| Formula | Symmetry | Theory | Remark | Result | lab value |
|---|---|---|---|---|---|
| SnP | I4mm | PET-OMAD-S (machine-learned potential) | - | polycrystalline shear modulus in the Voigt-Reuss-Hill approximation 33.13 GPa; Young's modulus (Voigt–Reuss–Hill average) 83.37 GPa; elastic constant C11 145.6 GPa; elastic constant C12 66.49 GPa; elastic constant C13 38.66 GPa; elastic constant C33 46.18 GPa | - |
| Mg3PbSe4 | I-42m | PBEsol | - | polycrystalline shear modulus in the Voigt-Reuss-Hill approximation 6.40 GPa; Young's modulus (Voigt–Reuss–Hill average) 18.29 GPa; elastic constant C11 52.76 GPa; elastic constant C12 39.47 GPa; elastic constant C13 38.98 GPa | - |
| HgZn3SeTe3 | Amm2 | PBEsol | - | polycrystalline shear modulus in the Voigt-Reuss-Hill approximation 20.12 GPa; Young's modulus (Voigt–Reuss–Hill average) 53.16 GPa; Poisson's ratio (Hill) 0.321; longitudinal wave velocity of the polycrystalline aggregate 3.466 km/s; polycrystalline transverse sound velocity 1.780 km/s; θD from the mean sound velocity 195.3 K | - |
| AgFeI4 | I-4 | AM05 | not the ground state | polycrystalline shear modulus in the Voigt-Reuss-Hill approximation 4.98 GPa; Young's modulus (Voigt–Reuss–Hill average) 12.83 GPa; elastic constant C11 14.93 GPa; elastic constant C12 5.68 GPa; elastic constant C13 8.70 GPa; elastic constant C33 15.13 GPa | - |
| TaWTiRu | F-43m | PET-OMAD-S (machine-learned potential) | - | polycrystalline shear modulus in the Voigt-Reuss-Hill approximation 81.17 GPa; Young's modulus (Voigt–Reuss–Hill average) 217.5 GPa; elastic constant C11 348.9 GPa; elastic constant C12 165.5 GPa; elastic constant C44 74.83 GPa; Poisson's ratio (Hill) 0.340 | - |
| Sr2NaO2Br | R-3m | SevenNet-l3i5 (machine-learned potential) | - | polycrystalline shear modulus in the Voigt-Reuss-Hill approximation 9.76 GPa; Young's modulus (Voigt–Reuss–Hill average) 27.15 GPa; elastic constant C11 73.43 GPa; elastic constant C12 30.99 GPa; elastic constant C13 19.54 GPa; elastic constant C33 87.56 GPa | - |
| TiTa2B4 | Immm | PET-OMAD-S (machine-learned potential) | - | polycrystalline shear modulus in the Voigt-Reuss-Hill approximation 209.4 GPa; Young's modulus (Voigt–Reuss–Hill average) 493.2 GPa; Poisson's ratio (Hill) 0.178; longitudinal wave velocity of the polycrystalline aggregate 7.040 km/s; polycrystalline transverse sound velocity 4.408 km/s; θD from the mean sound velocity 671.5 K | - |
| TaNbSb2 | Pmm2 | PET-MAD-S 1.6 (machine-learned potential) | - | polycrystalline shear modulus in the Voigt-Reuss-Hill approximation 53.88 GPa; Young's modulus (Voigt–Reuss–Hill average) 140.4 GPa; Poisson's ratio (Hill) 0.303; longitudinal wave velocity of the polycrystalline aggregate 4.356 km/s; polycrystalline transverse sound velocity 2.316 km/s; θD from the mean sound velocity 277.6 K | - |
| Zr2RuAl3 | R-3m | PET-OMAD-S (machine-learned potential) | - | polycrystalline shear modulus in the Voigt-Reuss-Hill approximation 63.94 GPa; Young's modulus (Voigt–Reuss–Hill average) 164.7 GPa; elastic constant C11 207.5 GPa; elastic constant C12 95.42 GPa; elastic constant C13 84.69 GPa; elastic constant C33 219.3 GPa | - |
| BaZnSn | C2/m | PET-OMat-S (machine-learned potential) | - | polycrystalline shear modulus in the Voigt-Reuss-Hill approximation 21.52 GPa; Young's modulus (Voigt–Reuss–Hill average) 51.77 GPa; Poisson's ratio (Hill) 0.203; longitudinal wave velocity of the polycrystalline aggregate 3.121 km/s; polycrystalline transverse sound velocity 1.905 km/s; θD from the mean sound velocity 201.6 K | - |
| rock-salt CsF | Fm-3m | r2SCAN | - | polycrystalline shear modulus in the Voigt-Reuss-Hill approximation 10.84 GPa; Young's modulus (Voigt–Reuss–Hill average) 28.59 GPa; elastic constant C11 52.56 GPa; elastic constant C12 13.03 GPa; elastic constant C44 7.09 GPa; Poisson's ratio (Hill) 0.318 | shear modulus = 9.61 GPa (NaCl structure, polycrystal, 298 K, Voigt-Reuss-Hill average of single-crystal constants, from single-crystal elastic constants), Young's modulus = 25.41 GPa (NaCl structure, polycrystal, 298 K, Voigt-Reuss-Hill average of single-crystal constants, from single-crystal elastic constants), C11 = 44.06 GPa (NaCl structure, single crystal, 298 K, adiabatic, ultrasonic), C12 = 15.4 GPa (rocksalt), C44 = 7.03 GPa (NaCl structure), Poisson's ratio = 0.318 (Voigt-Reuss-Hill average of Haussühl's measured elastic constants) |
| Ca4O4Br3Cl | Cm | MACE-MPA-0+D3(BJ) (machine-learned potential) | - | polycrystalline shear modulus in the Voigt-Reuss-Hill approximation 14.72 GPa; Young's modulus (Voigt–Reuss–Hill average) 37.04 GPa; highest Γ-point phonon frequency of the simulation cell 960.5 1/cm; ΔE_mix vs. C2/m CaOCl and C2/m CaOBr 1.138 meV/atom; Poisson's ratio (Hill) 0.258 | - |
| Hg2Ge2P3Sb | C2 | r2SCAN | - | polycrystalline shear modulus in the Voigt-Reuss-Hill approximation 33.06 GPa; Young's modulus (Voigt–Reuss–Hill average) 84.83 GPa; Poisson's ratio (Hill) 0.283; longitudinal wave velocity of the polycrystalline aggregate 4.113 km/s; polycrystalline transverse sound velocity 2.263 km/s; θD from the mean sound velocity 258.7 K | - |
| In3Ga2P4Sb | R3m | PET-OMAD-S (machine-learned potential) | - | polycrystalline shear modulus in the Voigt-Reuss-Hill approximation 26.24 GPa; Young's modulus (Voigt–Reuss–Hill average) 68.91 GPa; elastic constant C11 96.33 GPa; elastic constant C12 43.85 GPa; elastic constant C13 37.64 GPa; elastic constant C33 123.6 GPa | - |
| Y2Mn3FeAl4C2 | Fmmm | PET-OMat-S (machine-learned potential) | - | polycrystalline shear modulus in the Voigt-Reuss-Hill approximation 98.09 GPa; Young's modulus (Voigt–Reuss–Hill average) 238.2 GPa; highest Γ-point phonon frequency of the simulation cell 642.8 1/cm; ΔE_mix vs. P4/mmm YMn2Al2C and P4/mmm YFe2Al2C 1.560 meV/atom; Poisson's ratio (Hill) 0.214; longitudinal wave velocity of the polycrystalline aggregate 7.202 km/s | - |
| Mg7In | Fm-3m | PET-MAD-S 1.6 (machine-learned potential) | - | polycrystalline shear modulus in the Voigt-Reuss-Hill approximation 18.63 GPa; Young's modulus (Voigt–Reuss–Hill average) 48.35 GPa; elastic constant C11 54.58 GPa; elastic constant C12 32.34 GPa; elastic constant C44 26.34 GPa; Poisson's ratio (Hill) 0.297 | - |
| Li2YSbSe4 | P2/m | PET-OMAD-S (machine-learned potential) | - | polycrystalline shear modulus in the Voigt-Reuss-Hill approximation 25.68 GPa; Young's modulus (Voigt–Reuss–Hill average) 63.67 GPa; highest Γ-point phonon frequency of the simulation cell 265.8 1/cm; Poisson's ratio (Hill) 0.240; longitudinal wave velocity of the polycrystalline aggregate 3.866 km/s; polycrystalline transverse sound velocity 2.262 km/s | - |
| Ga3Al2As2Sb3 | R3m | SevenNet-0 (machine-learned potential) | - | polycrystalline shear modulus in the Voigt-Reuss-Hill approximation 19.54 GPa; Young's modulus (Voigt–Reuss–Hill average) 51.72 GPa; elastic constant C11 76.46 GPa; elastic constant C12 36.09 GPa; elastic constant C13 32.23 GPa; elastic constant C33 84.35 GPa | - |
| BaSeWO6 | P3 | PBEsol | - | polycrystalline shear modulus in the Voigt-Reuss-Hill approximation 20.99 GPa; Young's modulus (Voigt–Reuss–Hill average) 55.38 GPa; elastic constant C11 96.73 GPa; elastic constant C12 59.47 GPa; elastic constant C13 32.22 GPa | - |
| BaAsH | R3m | PET-MAD-S 1.6 (machine-learned potential) | - | polycrystalline shear modulus in the Voigt-Reuss-Hill approximation 19.50 GPa; Young's modulus (Voigt–Reuss–Hill average) 49.00 GPa; elastic constant C11 60.53 GPa; elastic constant C12 21.57 GPa; elastic constant C13 23.00 GPa; elastic constant C33 46.97 GPa | - |
| CaBiO2I | Cmcm | MACE-MPA-0 (machine-learned potential) | - | polycrystalline shear modulus in the Voigt-Reuss-Hill approximation 16.26 GPa; Young's modulus (Voigt–Reuss–Hill average) 43.43 GPa; Poisson's ratio (Hill) 0.335; longitudinal wave velocity of the polycrystalline aggregate 3.276 km/s; polycrystalline transverse sound velocity 1.631 km/s; θD from the mean sound velocity 194.0 K | - |
| NaKTe | F-43m | AM05 | - | polycrystalline shear modulus in the Voigt-Reuss-Hill approximation 4.34 GPa; Young's modulus (Voigt–Reuss–Hill average) 11.80 GPa; elastic constant C11 25.93 GPa; elastic constant C12 8.13 GPa; elastic constant C44 2.56 GPa | - |
| In5P2As3 | C2 | PBEsol | - | polycrystalline shear modulus in the Voigt-Reuss-Hill approximation 28.41 GPa; Young's modulus (Voigt–Reuss–Hill average) 73.54 GPa; Poisson's ratio (Hill) 0.294; empirically predicted hardness HV 4.290 GPa; longitudinal wave velocity of the polycrystalline aggregate 4.293 km/s; polycrystalline transverse sound velocity 2.318 km/s | - |
| La2ZnSi | Fm-3m | MACE-MPA-0 (machine-learned potential) | - | polycrystalline shear modulus in the Voigt-Reuss-Hill approximation 14.73 GPa; Young's modulus (Voigt–Reuss–Hill average) 40.45 GPa; elastic constant C11 61.47 GPa; elastic constant C12 48.71 GPa; elastic constant C44 25.52 GPa; Poisson's ratio (Hill) 0.373 | - |
| CdGaAlSTe2Se | P1 | PET-MAD-S 1.6+D3(BJ) (machine-learned potential) | - | polycrystalline shear modulus in the Voigt-Reuss-Hill approximation 19.89 GPa; Young's modulus (Voigt–Reuss–Hill average) 50.65 GPa; highest Γ-point phonon frequency of the simulation cell 406.6 1/cm; ΔE_mix vs. P1 CdGaAlSSe3 and P1 CdGaAlSTe3 4.382 meV/atom; Poisson's ratio (Hill) 0.274; longitudinal wave velocity of the polycrystalline aggregate 3.615 km/s | - |
| SnGeTe | P4/nmm | MACE-MPA-0 (machine-learned potential) | - | polycrystalline shear modulus in the Voigt-Reuss-Hill approximation 10.20 GPa; Young's modulus (Voigt–Reuss–Hill average) 26.91 GPa; elastic constant C11 56.16 GPa; elastic constant C12 31.40 GPa; elastic constant C13 13.52 GPa; elastic constant C33 24.05 GPa | - |
| Hf2Ta2C3N | Pmmm | PET-OMAD-S (machine-learned potential) | - | polycrystalline shear modulus in the Voigt-Reuss-Hill approximation 164.9 GPa; Young's modulus (Voigt–Reuss–Hill average) 410.1 GPa; Poisson's ratio (Hill) 0.243; longitudinal wave velocity of the polycrystalline aggregate 5.891 km/s; polycrystalline transverse sound velocity 3.433 km/s; θD from the mean sound velocity 503.7 K | - |
| Hf4FeNi | P4/mmm | PET-OMat-S (machine-learned potential) | - | polycrystalline shear modulus in the Voigt-Reuss-Hill approximation 44.88 GPa; Young's modulus (Voigt–Reuss–Hill average) 120.3 GPa; elastic constant C11 218.8 GPa; elastic constant C12 72.19 GPa; elastic constant C13 96.70 GPa; elastic constant C33 165.9 GPa | - |
| Si3Ge2Sn | I-4m2 | PBEsol | - | polycrystalline shear modulus in the Voigt-Reuss-Hill approximation 45.36 GPa; Young's modulus (Voigt–Reuss–Hill average) 113.0 GPa; elastic constant C11 137.8 GPa; elastic constant C12 34.55 GPa; elastic constant C13 50.17 GPa; elastic constant C33 118.8 GPa | - |
| Cu2GeSe2Te | Imm2 | PET-MAD-S 1.6 (machine-learned potential) | - | polycrystalline shear modulus in the Voigt-Reuss-Hill approximation 25.42 GPa; Young's modulus (Voigt–Reuss–Hill average) 66.88 GPa; Poisson's ratio (Hill) 0.315; longitudinal wave velocity of the polycrystalline aggregate 4.038 km/s; polycrystalline transverse sound velocity 2.097 km/s; θD from the mean sound velocity 244.9 K | - |
| SrNb2O6 | C2/m | SevenNet-0 (machine-learned potential) | - | polycrystalline shear modulus in the Voigt-Reuss-Hill approximation 37.43 GPa; Young's modulus (Voigt–Reuss–Hill average) 96.70 GPa; Poisson's ratio (Hill) 0.292; longitudinal wave velocity of the polycrystalline aggregate 5.354 km/s; polycrystalline transverse sound velocity 2.904 km/s; θD from the mean sound velocity 388.1 K | - |
| Cu4SnSb | R-3m | PET-OMAD-S (machine-learned potential) | - | polycrystalline shear modulus in the Voigt-Reuss-Hill approximation 16.64 GPa; Young's modulus (Voigt–Reuss–Hill average) 47.21 GPa; Poisson's ratio (Hill) 0.418; longitudinal wave velocity of the polycrystalline aggregate 3.775 km/s; polycrystalline transverse sound velocity 1.414 km/s; θD from the mean sound velocity 187.9 K | - |